Calculated properties

Ge2SiN4 (Imma, No. 74), +5.4% shear strain between [001] and [100] by PBEsol → electron effective mass 0.33 m_e
Ni2Se3O8 (C2/c, No. 15) by r2SCAN → net spin moment 0.0 μB/atom
Mg2AsI (R3m, No. 160) by PET-MAD-S 1.6 (machine-learned potential) → E_f -0.8 eV/atom
Sn2CuAu (Pmma, No. 51) by r2SCAN → electronic DOS in a window of about ±0.2 eV centered on the Fermi energy 0.330 states/eV per atom
IrO2 (iridium(IV) oxide) (P42/mnm, No. 136), -3% uniaxial strain along [110] by r2SCAN → lowest ω_opt(Γ) (< 0 if imaginary) 167.0 cm^-1
ordered Sn0.75Si0.25C (P-43m, No. 215) by PBE → atomic volume 15 A^3/atom
ordered Hf0.75Zr0.25O2 (I-42m, No. 121) by SevenNet-l3i5 (machine-learned potential) → ΔE vs. Pmm2 order -0.464 meV atom⁻¹
ZrSe2 (zirconium(IV) selenide), two-dimensional crystal, -2.4% uniaxial strain along a shortest lattice vector by PBE → electron affinity (EA) 5.2 eV
Hg3Au (Pm-3m, No. 221) by PET-OMAD-S (machine-learned potential) → atomic volume 20 A^3/atom
InGa2YN4 (I-4m2, No. 119) by PET-MAD-S 1.6 (machine-learned potential) → lowest ω_opt(Γ) (< 0 if imaginary) -264.0 cm^-1
LuOI (P4/nmm), +2% biaxial strain in the (001) plane by MACE-MPA-0+D3(BJ) (machine-learned potential) → atomic volume 22 A^3/atom [measured: unstrained LuOI (P4/nmm): volume = 22.80 Å³/atom (293 K, diffraction)]
Pb2SSe (R-3m) by PBE → total energy with respect to the Pmmm structure -5.71 meV atom⁻¹
NbScCS (R3m, No. 160) by PET-OMAD-S (machine-learned potential) → E_f -1.2 eV/atom
ordered Ga0.6Al0.4N (I-4m2, No. 119), +2% uniaxial strain along [100] by PBE → strain energy 3.567 meV atom⁻¹, uniaxial stress (+ tensile, − compressive) 5.273 GPa
VBiPb2O6 (Amm2, No. 38) by SCAN → electron effective mass 0.76 m_e
ordered Ti0.5Zr0.5C (P4/mmm, No. 123) by SevenNet-0 (machine-learned potential) → G_VRH 158.6 GPa, Young's modulus (Voigt–Reuss–Hill average) 393.2 GPa, C11 459.0 GPa, C12 198.0 GPa, C13 99.24 GPa, C33 552.2 GPa
1T-hafnium(IV) selenide, -2% biaxial strain in the (0001) plane by PBE+D3(BJ) (remark: without LO-TO splitting) → top zone-centre optical mode 229 cm^-1
La2MoSbSe2 (P-4m2), at 1 GPa by AM05 → computed electronic band gap 0.0 eV
R8 Si (R-3), at 5 GPa by PBE (remark: without LO-TO splitting) → top zone-centre optical mode 506 cm^-1 [measured: Si (Fd-3m) at ambient pressure: highest zone-centre phonon = 520 cm⁻¹ (Raman scattering)]
InSe (indium(II) selenide), two-dimensional crystal, +1% biaxial strain in its plane by HSE06 → computed Eg (direct) 2.094 eV
RuTiCN (R3m, No. 160) by PET-OMAD-S (machine-learned potential) → atomic volume 10 A^3/atom
FeLa2CaO6 (R-3, No. 148), -0.5% uniaxial strain along [0001] by PET-OMat-S (machine-learned potential) → strain energy 0.170 meV atom⁻¹, uniaxial stress (+ tensile, − compressive) -0.833 GPa
InCuC2O6 (R-3, No. 148) by HSE06 → computed electronic band gap 2.1 eV
MoZrN2 (P-3m1, No. 164), at 7.5 GPa by PBEsol → unit cell dimension a 2.910 Å, unit cell dimension c 5.782 Å, density 8.428 g/cc, mean nearest-neighbor separation 2.191 Å